CoLiNaS2 (P2_1/c, #14) / r²SCAN / volume: 17.9 Å³/atom
CoO4V (Cmcm, #63) / r²SCAN / net moment: 0.00 μB/atom
LiRbSe2Zn (I-4m2, #119) / HSEsol / energy of formation: -1.22 eV/atom
TiMnSi (P-62m) / r²SCAN / density: 5.08 g/cm³ / energy above competing phases: -104 meV/atom / cohesive energy: 4.86 eV/atom / states at Fermi level: 0.44 per eV per atom
Li2LuO4Y (I-4m2, #119) / r²SCAN / net moment: 0.00 μB/atom
LaRh4Sn12 (Im-3, #204) / r²SCAN / density: 7.92 g/cm³ / energy above competing phases: 110 meV/atom / cohesive energy: 4.14 eV/atom / states at Fermi level: 0.55 per eV per atom
FTl (R-3, #148) / r2SCAN+rVV10 / volume: 25.8 Å³/atom; vs measured: FTl (Pma2): volume 20.52 Å³/atom (diffraction)
AlF2HO (Cmm2, #35) / HSE / calculated least direct gap: 7.05 eV
ordered Hf0.25Zr0.75IrSb (P-43m, #215) / HSE / calculated band gap: 2.03 eV
GdIn2Pt (Cmcm, #63) / r²SCAN / largest atomic moment: 7.12 μB / magnetisation: 0.95 T / size of the spin polarisation at Fermi level: 34 % / lead of parallel spins over the best other order: 1 meV per magnetic atom
Fe4O11Sr4 (Cmmm, #65) / r²SCAN / net moment: 0.00 μB/atom
Mg2I2O9 (P1) / r²SCAN / volume: 11.1 Å³/atom
Si (P6_122, #178) / mBJ / calculated excess of the least direct gap over the band gap in mBJ: 0.31 eV
Ga3Hf3Ti2 (P6_3/mcm, #193) / r²SCAN / largest atomic moment: 0.56 μB / magnetisation: 0.14 T / size of the spin polarisation at Fermi level: 34 % / lead of parallel spins over the best other order: 2 meV per magnetic atom
Rb2SiF6 (P-3m1) / HSE / calculated band gap: 9.35 eV
NaInSe2 (I-42d) / r2SCANh / calculated least direct gap: 2.51 eV / density: 4.06 g/cm³ / energy above competing phases: -39 meV/atom
Be2RuV (Fm-3m, #225) / r²SCAN / net moment: 0.00 μB/atom
Br4FeMg (R-3m, #166) / r2SCAN+rVV10 / largest atomic moment: 3.55 μB / magnetisation: 0.00 T
ordered Cs2Mg0.5Cd0.5Se2 (I222, #23) / HSE06 under pressure (with r2SCAN+rVV10's cells and pressures) / least direct HSE06 gap's slope with the logarithm of the volume: -3.75 eV
Li5N3Ni2 (C2/m, #12) / r²SCAN / largest atomic moment: 0.94 μB / magnetisation: 0.00 T / lead of parallel spins over the best other order: -341 meV per magnetic atom
ISY (Pmmn, #59) / r²SCAN / electronic permittivity by r2SCAN: 4.52
Cr2PtRh (P4/mmm, #123) / GGA-PBE / density: 12.14 g/cm³ / energy above competing phases: -10 meV/atom / cohesive energy: 5.10 eV/atom / states at Fermi level: 1.04 per eV per atom
SbI (C2/m) / rev-vdW-DF2 / energy of formation: -0.19 eV/atom
O4TaU (R-3m, #166) / r2SCAN+U / energy of formation: -3.16 eV/atom
CdO3S (P2_1/c, #14) / HSE / calculated band gap: 4.93 eV
Al2SiO2N2 (P2/m) / r²SCAN / volume: 11.3 Å³/atom
minium (O4Pb3) / r²SCAN / volume: 18.8 Å³/atom; vs measured: volume 18.20 Å³/atom (293 K, diffraction)
KNaCo2O4 (I-4) / r2SCAN+U / volume: 13.8 Å³/atom
Tl3Sb4O12 (R-3) / r²SCAN / net moment: 0.00 μB/atom
Au3BiI6 (C2/m, #12) / r2SCAN+rVV10 / net moment: 0.00 μB/atom
AuCdRbSe2 (Cmme, #67) / r2SCAN+rVV10 / energy of formation: -0.79 eV/atom
MnRhPdSn (F-43m) / r²SCAN / volume: 15.8 Å³/atom